formula & symmetry & case & measured & theory & volume [Å³/atom] \\
\hline
SrTiO3 & P63/mmc & - & SrTiO3 (Pm-3m): volume 11.91 Å³/atom (diffraction) & revTPSS & 12.5 \\
Ta2NbSi6 & C222 & -1.5% biaxial strain in the (001) plane & - & DFT-PBEsol & 14.0 \\
VMo2N3 & P63/mmc & - & - & DFT-PBEsol & 9.3 \\
InAlSe3 & R-3c & - & - & DFT-PBE & 23.6 \\
ordered In0.5Ga0.5As & P3m1 & -0.8% biaxial strain in the (0001) plane & - & DFT-PBEsol & 25.1 \\
rock-salt InN & Fm-3m & - & InN (P63mc): volume 15.39 Å³/atom (diffraction) & SCAN & 12.6 \\
SrNi2Ag3 & P6/mmm & +0.5% biaxial strain in the (0001) plane & - & DFT-PBEsol & 18.0 \\
RbYHf2O6 & P4/mmm & - & - & DFT-PBE & 13.8 \\